First-principles data

Rb2N2O3Se2S [Pm], biaxially strained by -0.8% in the (001) plane; HSE06@PBE; calculated smallest direct gap 2.106 eV
Ga4TeSeS2, sheet; PBE+D3(BJ) (remark: doubtful); electron affinity 3.7 eV
Pb3Ti2ZrO9 [P4/mmm]; PBEsol; volume 13 Å³ per atom
ordered Mg0.5Zn0.5O [Pmn2_1], biaxially strained by +1% in the (001) plane; revTPSS; calculated smallest direct gap 1.760 eV [experiment: Mg0.5Zn0.5O (alloy, P63mc): band gap 4.5 eV (film)]
SnMoS4 [P21/m]; PBE+D3(BJ); lattice constant a 6.022 Å; lattice constant b 3.436 Å; lattice constant c 11.66 Å; density 4.780 g/cm³; mean distance to the nearest neighbour 2.478 Å; β of the conventional cell 99.14 °
LaLuAl2O6 [P-3m1], +2.25% biaxial strain in the (11-20) plane, other dimensions held; PBE; mean electron effective mass 0.37 electron masses
VWO5 [I4mm], lattice fixed to that of GeWO5; LDA; calculated band gap 0.0 eV
TiSi3O8 [C2/m], +2.25% biaxial strain in the (010) plane; PBEsol+U; calculated smallest direct gap 2.308 eV
ordered CuS0.5Se0.5 [P3m1]; SevenNet-l3i5 (machine-learned potential); formation energy -0.1 eV per atom
ordered Mg0.2Hg0.8S [I-4m2]; PET-OMat-S (machine-learned potential); shear modulus (Hill average) 17.08 GPa; Young's modulus (Hill average) 46.00 GPa; elastic constant C11 79.78 GPa; elastic constant C12 28.03 GPa; elastic constant C13 43.88 GPa; elastic constant C33 59.73 GPa
cubic SrTiO3 [Pm-3m]; r2SCAN; shear modulus (Hill average) 122.8 GPa; Young's modulus (Hill average) 300.9 GPa; elastic constant C11 348.3 GPa; elastic constant C12 99.89 GPa; elastic constant C44 121.8 GPa [experiment: shear modulus 116.8 GPa, Young's modulus 285 GPa, C11 322 GPa (cubic perovskite, resonant ultrasound spectroscopy), C12 102 GPa (cubic perovskite, single crystal, 300 K, resonant ultrasound spectroscopy), C44 125 GPa (cubic perovskite, resonant ultrasound spectroscopy)]
PbSiCSn [R3m]; r2SCAN+rVV10; lattice constant a 3.287 Å; lattice constant c 53.23 Å; density 7.319 g/cm³; mean distance to the nearest neighbour 2.224 Å
BaCuAlH6 [F-43m]; PBEsol; lattice constant a 7.429 Å; density 3.789 g/cm³; mean distance to the nearest neighbour 1.932 Å
CoPd3Ni2 [Amm2], biaxially strained by +1% in the (001) plane; PBE; density of states within about 0.2 eV of the Fermi level 1.544 states/eV per atom; spin polarisation near the Fermi level -80.55 %; largest spin moment on one atom 2.040 μB; energy relative to the unstrained cell 2.199 meV/atom; mean in-plane stress, positive in tension 2.468 GPa
CsLaSn2S6 [P4/mmm]; PET-OMat-S (machine-learned potential); formation energy -0.9 eV per atom
Zr6CN5 [C2/m], +1.5% biaxial strain in the (010) plane; PET-MAD-S 1.6 (machine-learned potential); volume 13 Å³ per atom
MnPdCoCu5 [Pmm2]; PBEsol; volume 12 Å³ per atom
PbZnO2 [P4mm], uniaxial strain ε = +2.4% along [110]; mBJ (remark: doubtful); hole mass (harmonic mean over directions) 0.943 m_e
K2Ag2SeTe [P4mm], (001) biaxial strain, ε_∥ = +2%, ε_⊥ = 0; PBEsol (remark: without LO-TO splitting); highest zone-center phonon frequency 133 cm⁻¹
KPtS6I [P312]; PBEsol; volume 27 Å³ per atom
WPtTe4 [P-6m2], at 4 GPa; rev-vdW-DF2; volume 24 Å³ per atom
Mg5Cu2O7 [C2/m]; optB86b-vdW (remark: doubtful: it includes the strain energy of another functional's geometry); formation energy -2.3 eV per atom
Zr2Ni [I4/mcm], at 6 GPa; PBEsol (remark: without LO-TO splitting); highest zone-center phonon frequency 251 cm⁻¹
Zr2Fe3Ge [P6_3/mmc], uniaxial strain ε = +3% along [0001]; PBE; lattice constant a 4.984 Å; lattice constant c 8.437 Å; density 7.733 g/cm³; mean distance to the nearest neighbour 2.613 Å; shortest distance from Fe to its first shell of neighbours 2.413 Å; longest distance from Fe to its first shell of neighbours 3.019 Å [experiment: unstrained Zr2Fe3Ge (MgZn2 type, P63/mmc): a = 5.02, c = 8.169 Å]